First-principles data

MoSSe (space group P6₃mc, No. 186), 2D form, 2 layers by LDA (VWN) → calculated energy gap 0.84 eV [measured: MoSSe (P3m1): optical gap = 1.78 eV (film, 1 layer, 0 K, photoluminescence of the neutral exciton)]